r2SCAN gives GaAl4As5 [Cm] a length of lattice vector a of 13.31 Å, a b-axis lattice constant of 4.017 Å, a c of 9.829 Å, a mass per unit volume of 4.011 g/cm³, a mean nearest-neighbour distance of 2.457 Å and an angle between the a and c axes of the conventional cell of 119.5 deg.
rev-vdW-DF2 predicts that Si2CGe [P-6m2] has a length of lattice vector a of 3.627 Å, a c of 6.785 Å, a mass per unit volume of 3.025 g/cm³ and a mean nearest-neighbour distance of 2.094 Å.
r2SCAN gives CoF2 [P42/mnm] (-2.4% biaxial strain in the (001) plane) a length of lattice vector a of 4.546 Å, a c of 3.257 Å, a mass per unit volume of 4.781 g/cm³, a mean nearest-neighbour distance of 1.964 Å, a shortest Co–X distance (X in the first shell) of 1.964 Å and a longest Co–X distance (X = first-shell neighbor) of 2.053 Å. Experiment gives unstrained CoF2 (P42/mnm) a density of 4.5 g/cm³. Experiment gives unstrained CoF2 (rutile, P42/mnm) a = 4.7, c = 3.18 Å.
PBE+U gives Co2InGaO5 [P63/mmc] a length of lattice vector a of 3.373 Å and a c of 22.31 Å.
rev-vdW-DF2 gives ZnO [P4/mmm] (under biaxial strain of -2% in the (001) plane) a length of lattice vector a of 2.784 Å, a mass per unit volume of 4.902 g/cm³, a mean nearest-neighbour distance of 1.968 Å, a shortest O–X distance (X in the first shell) of 1.968 Å and a longest O–X distance (X = first-shell neighbor) of 1.968 Å. In the lab, unstrained ZnO (hexagonal, P63mc) shows a density of 5.66 g/cm³.
PBE gives SnZr2HfO8 [Amm2] (under biaxial strain of +0.5% in the (010) plane) a length of lattice vector a of 3.607 Å, a b-axis lattice constant of 7.240 Å, a c of 10.74 Å, a mass per unit volume of 7.199 g/cm³, a mean nearest-neighbour distance of 2.057 Å and a shortest Sn–X distance (X in the first shell) of 2.047 Å.
PBE+U gives Ni2Sr3O6 [R-3c] a length of lattice vector a of 9.569 Å and a c of 10.87 Å.
PBE+D3(BJ) gives SnMgO2 [Pm] (pressure: 2.5 GPa) a length of lattice vector a of 4.820 Å, a b-axis lattice constant of 3.423 Å, a c of 10.89 Å, a mass per unit volume of 4.856 g/cm³, a mean nearest-neighbour distance of 2.031 Å and a shortest O–X distance (X in the first shell) of 1.966 Å.
PBEsol predicts that Rb2K3Cl5 [C2/m] (-2% biaxial strain in the (001) plane) has a length of lattice vector a of 15.77 Å, a b-axis lattice constant of 5.236 Å, a c of 6.742 Å, a mass per unit volume of 2.887 g/cm³, a mean nearest-neighbour distance of 3.195 Å and a shortest Rb–X distance (X in the first shell) of 3.251 Å.
PBEsol predicts that SnCd4SiO8 [I-4] (+1.5% strain applied along the [001] axis) has a length of lattice vector a of 7.589 Å, a c of 7.062 Å, a mass per unit volume of 5.916 g/cm³, a mean nearest-neighbour distance of 1.917 Å, a shortest Si–X distance (X in the first shell) of 1.658 Å and a longest Si–X distance (X = first-shell neighbor) of 1.658 Å.
PBE predicts that Cd3Ni2Ca [Cmcm] has a length of lattice vector a of 9.496 Å, a b-axis lattice constant of 8.912 Å and a c of 5.572 Å.
PBE+D3(BJ) predicts that PbBi6Te10 [R-3m] (-0.75% biaxial strain in the (0001) plane) has a length of lattice vector a of 4.369 Å, a c of 102.6 Å, a mass per unit volume of 8.040 g/cm³, a mean nearest-neighbour distance of 3.106 Å, a shortest Te–X distance (X in the first shell) of 3.058 Å and a longest Te–X distance (X = first-shell neighbor) of 3.238 Å. Measurements on unstrained PbBi6Te10 (R-3m) find a = 4.401, c = 102.538 Å (powder X-ray diffraction).